Calculated properties

Compound & Symmetry & System & experiment & Functional & Remark & Result \\
\hline
Ba2BiTaO6 & R-3 & - & Ba2BiTaO6 (R-3): band gap 3.2 eV (film, 40 nm, optical absorption) & HSE06@PBE & - & theoretical maximum bandgap in the neighbourhood of the Fermi energy 3.689 eV; theoretical energy separation between the highest filled and lowest empty states 3.689 eV \\
SnCSi6 & R3m, #160 & neutral C vacancy (V_C), supercell of 32 atoms & - & vdW-DF-cx & - & DOS near E_F (about ±0.4 eV) 0.217 states/eV per atom \\
CaAu2Cd & - & thin (110)-oriented layer, about 7 Å thick, with silver in place of the outermost calcium & - & DFT-PBEsol & - & theoretical band gap E_g 0.00 eV \\
BiSbBr6 & C2 & - & - & PBE0 & - & theoretical band gap E_g 3.64 eV \\
YScAlN3 & Pm, #6 & neutral Al vacancy (V_Al) (6-fold site), 24-atom host supercell, chemical potentials taken from the elemental phases & - & SCAN & doubtful: it includes the strain energy of another functional's geometry & defect formation energy 8.28 eV \\
Zn4Te3Se & P-43m, #215 & - & - & PBE+U & - & volume 28.2 Å3/atom \\
BC2N & Pmm2 & neutral B vacancy, 32-atom cell & - & DFT-PBE & doubtful: the moment doesn't fit the electron count, so bands are partly filled on this k-mesh & total spin moment m_s of the cell 0.563 μ_B; maximum site-projected spin moment 0.188 μ_B \\
NbWS4 & Pm & - & - & optB88-vdW & doubtful: it includes the strain energy of another functional's geometry & E_form -1.08 eV per atom \\
InGaTe2 & R-3m & (11-20) surface, 8.5 Å film & - & vdW-DF-cx & - & DOS near E_F (about ±0.2 eV) 0.412 states/eV per atom \\
rocksalt ScS & - & - & volume 17.23 Å³/atom (diffraction) & DFT-PBEsol & - & volume 17.1 Å3/atom \\
WMoSe2Te2 & P-6m2, #187 & neutral Mo vacancy (V_Mo), (0001) biaxial strain ε = -0.75% (indexed on the ordered crystal's axes), 24 atoms per cell, elemental reference states & - & vdW-DF & doubtful: it includes the strain energy of another functional's geometry & defect formation energy 4.21 eV \\
YOCl & P4/nmm & neutral Cl vacancy, 24-atom cell & - & DFT (LDA) & - & total spin moment m_s of the cell 1 μ_B; maximum site-projected spin moment 0.068 μ_B \\
RuNiSi4 & P4/mmm, #123 & Ru-site Pd (Pd_Ru), site fraction 1/4 & - & PET-MAD-S 1.6 (machine-learned potential) & - & ΔE_sub 0.36 eV \\
(110) Fe2CoPd surface & P4/mmm, #123 & 3.8 Å thick film & - & DFT-PBE & - & DOS near E_F (about ±0.2 eV) 0.917 states/eV per atom; maximum site-projected spin moment 2.924 μ_B \\
VWCN & R3m & (11-20) surface, 6.1 Å film & - & DFT-PBE & - & work function Φ 4.35 eV \\
SnSiO4 & Cmmm & (010) surface, 9.7 Å film & - & DFT-PBEsol & - & theoretical smallest direct gap 1.448 eV \\
(110) C11b Hf2Cu surface & - & 4.4 Å thick film & - & DFT (LDA) & - & mean nearest-neighbour distance 2.549 Å; slab thickness between the outermost nuclei 2.023 Å; minimum interatomic distance 2.549 Å \\
MgIn2Sb & Cm, #8 & - & - & DFT-PBEsol & - & E_form -0.07 eV per atom \\
In2Al2P3Bi & Pm & neutral Al-on-In antisite (next to 1 Bi and 3 P), 32-atom cell, from the pure elements & - & PET-OMat-S (machine-learned potential) & - & defect formation energy -0.56 eV \\
(11-20) InGaN2 surface & P3m1, #156 & 8.4 Å thick film & - & DFT-PBEsol & - & IP 5.45 eV \\
CdZrN2 & R-3m, #166 & - & - & DFT-PBEsol & - & volume 12.6 Å3/atom \\
Ta3B2 & - & (100) film, about 9 Å thick & - & DFT-PBE & - & work function Φ 4.17 eV \\
WTiN2 & P-3m1, #164 & neutral W vacancy (V_W), supercell of 36 atoms & - & DFT-PBE & - & DOS near E_F (about ±0.4 eV) 0.365 states/eV per atom \\
Na2NBr & P-6m2, #187 & N-site C (C_N), site fraction 1/8 & - & DFT-r2SCAN & - & DOS near E_F (about ±0.4 eV) 0.274 states/eV per atom \\